crystal & space group & case & theory & average volume per atom [Å³/atom] & measured \\
\hline
HfNbCN & P3m1 & - & DFT (PBEsol) & 12 & - \\
PbSi7C8 & Pm & - & DFT (r2SCAN) & 11 & - \\
anatase-type SnO2 & I41/amd & +1.2% biaxial strain in the (001) plane & rigid-ion Morse (force field) & 13 & unstrained SnO2 (P42/mnm): volume 11.91 Å³/atom (diffraction) \\
HfNb4N5 & Immm & at 15 GPa & CHGNet 0.3.0 (machine-learned potential) & 11 & - \\